Compound	Space group	expt.	Functional	Remark	Result
half-Heusler ZrNiSn	F-43m	-	r2SCAN0	-	heat of formation -0.79 eV atom⁻¹
scheelite-type LiGdF4	-	-	HSE06 hybrid DFT	-	static relative permittivity 8.1
pyrophanite (MnTiO3)	-	ordered moment 4.6 μB (for Mn, neutron diffraction)	revTPSS	-	spin magnetic moment of Mn 3.93 μB
α-MoO3	-	MoO3 (orthorhombic alpha-MoO3, Pnma): smallest direct gap 3.2 eV (nanostructure, diffuse reflectance spectroscopy)	revTPSS	it relaxed far from the starting structure	computed smallest direct band-gap energy Eg,dir 2.83 eV
wolframite-type MgWO4	-	-	PBE0	the highest of several in any direction	long-wavelength LO phonon frequency ωLO 947 cm-1
Na2In2SiS6	Cc	-	r2SCANh	-	lattice constant a 12.005 Å; lattice parameter b 7.895 Å; unit cell dimension c 12.297 Å; unit cell parameter beta 108.24 degrees
LiNO3	R-3c	a = 4.692, c = 15.215 Å (single crystal, single-crystal X-ray diffraction)	revPBE+D3	-	lattice constant a 4.729 Å; unit cell dimension c 15.214 Å
zinc telluride ZnTe	-	zone-centre TO phonon 177 cm⁻¹ (zincblende, bulk sample)	vdW-DF2	-	long-wavelength transverse optical (TO) phonon frequency 148 cm-1
lanthanum silicide La5Si3	I4/mcm	a = 7.95, c = 14.04 Å (Cr5B3 type)	r2SCAN meta-GGA	-	lattice constant a 8.029 Å; unit cell dimension c 14.059 Å
CuCrO2	R-3m	-	DFT-LDA	the highest polar mode's	long-wavelength transverse optical (TO) phonon frequency 732 cm-1
sillenite Bi12TiO20	-	volume 16.09 Å³/atom (293 K, diffraction)	SCAN	-	volume 16.0 Å3/atom
WOCl4	I4	-	B3LYP	it relaxed far from the starting structure; the highest of several in any direction	long-wavelength LO phonon frequency ωLO 934 cm-1